MoGeP [P4/nmm]
functional: HSE06
second-order elastic constant C33: 323.7 GPa
second-order elastic constant C44: 53.26 GPa
polycrystalline Poisson's ratio ν (Hill average): 0.366

CdHg2STe2 [P3m1]
functional: rMGGAC
calculated Eg: 0.53 eV

zinc-blende BP [F-43m], -0.8% uniaxial strain along [001]
functional: optB88-vdW
strain energy Es: 0.737 meV per atom
applied uniaxial stress (σ > 0 for tension): -2.491 GPa

CaSr2BaSe4 [Cmmm], +1.5% biaxial strain in the (010) plane
functional: mTASK
calculated Eg: 4.04 eV

GaAlK2Se4 [I-4]
functional: PBEsol
mean clamped-ion dielectric constant: 5.178
directionally averaged long-wavelength refractive index: 2.276
double refraction (ne − no): -0.077

ZnHg3S2Te2 [Pmm2]
functional: OFR2
calculated Eg: 0.00 eV

InZnTiHf [P4mm]
functional: HSE03
density of states within about 0.2 eV of the Fermi energy: 0.875 states/eV per atom
average electron speed at the Fermi level: 2.835 10⁵ m/s

GaIrRuV [F-43m], at 4.5 GPa
functional: HSE06
cell volume per atom: 13.3 Å³/atom

bromellite (BeO), +2% uniaxial strain along [11-20], other dimensions held
functional: DD-r2SCANH
calculated minimum vertical band gap: 11.23 eV
experiment: unstrained BeO (wurtzite, P63mc): band gap = 10.6 eV

MoAs [P-6m2]
functional: rMS-RPBEl
cell volume per atom: 16.0 Å³/atom

CaSrO4 [C2], +3% biaxial strain in the (001) plane, other dimensions held
functional: r2SCAN
mean nearest-neighbour (NN) spacing: 1.838 angstrom
shortest Sr nearest-neighbour distance: 2.564 angstrom
d_max from Sr to its first coordination shell: 2.592 angstrom

Al2Cd3ZnBa2Si2 [C2]
functional: r2SCAN
cell volume per atom: 23.9 Å³/atom

Au2HPS4 [P1], +1% biaxial strain in the (001) plane
functional: r2SCAN
remark: without LO-TO splitting
highest Γ-point phonon frequency: 2608 cm^-1

GeSb2S2Te2 [R3m]
functional: rVV10
GH: 20.85 GPa
Hill Young's modulus EH: 52.56 GPa
second-order elastic constant C11: 82.82 GPa
second-order elastic constant C12: 26.87 GPa
second-order elastic constant C13: 24.06 GPa
second-order elastic constant C33: 38.24 GPa

Nb5V3 [P4/mmm], on the lattice of V3Mo5
functional: HSE06
calculated Eg: 0.00 eV

Ni2HfP2 [P-3m1]
functional: MACE-MPA-0 (machine-learned potential)
bulk modulus K: 157 GPa